Simulation summary

[HSE06] BiTeSe (space group #14): computed Eg (direct) = 0.78 eV, computed band gap including spin-orbit coupling = 0.00 eV
[HSE06] LiCaAs (space group #62): computed Eg (direct) = 1.84 eV, computed band gap including spin-orbit coupling = 1.77 eV
[HSE06] In2GeS (space group #122): computed Eg (direct) = 0.69 eV
[HSE06] Mg2Ge3O8 (space group #12): computed Eg (direct) = 5.60 eV
[HSE06] hexagonal perovskite Ba5Nb4O15: computed Eg (direct) = 4.17 eV [measured: smallest direct gap 3.9 eV (powder, diffuse reflectance)]
[HSE06] CsLaCdS3 (space group #63): computed Eg (direct) = 3.61 eV, computed band gap including spin-orbit coupling = 3.57 eV, ρ_calc = 4.18 g/cm3, energy relative to competing phases = 2 meV/atom
[HSE06] CdTa2O6 (space group #60): computed Eg (direct) = 5.76 eV
[HSE06] TlAsO3 (space group #148): computed Eg (direct) = 3.82 eV
[HSE06] Ba4Ti3O10 (space group #42): computed Eg (direct) = 4.23 eV, ρ_calc = 5.99 g/cm3, energy relative to competing phases = 12 meV/atom
[HSE06] ZnBeS2 (space group #160): computed Eg (direct) = 4.49 eV
[HSE06] MgFeGaO4 (space group Imma): computed Eg (direct) = 3.64 eV
[HSE06] Zn2HfO4 (space group P4122): computed Eg (direct) = 4.64 eV
[PBEsol] LN-type ZnSnO3: computed Eg (direct) = 1.25 eV [measured: band gap 3.4 eV]
[HSE06] Mg2CdZnS4 (space group #121): computed Eg (direct) = 3.50 eV, computed band gap including spin-orbit coupling = 3.48 eV
[HSE06] HgZn3S4 (space group #215): computed Eg (direct) = 2.44 eV, computed band gap including spin-orbit coupling = 2.41 eV
[HSE06] NaTl3S2 (space group #26): computed Eg (direct) = 1.43 eV